Cs2RbBiF6 (space group Fm-3m); PET-MAD-S 1.6 (machine-learned potential); V/N: 23.6 A^3/atom; vs experiment: volume 22.96 Å³/atom (diffraction)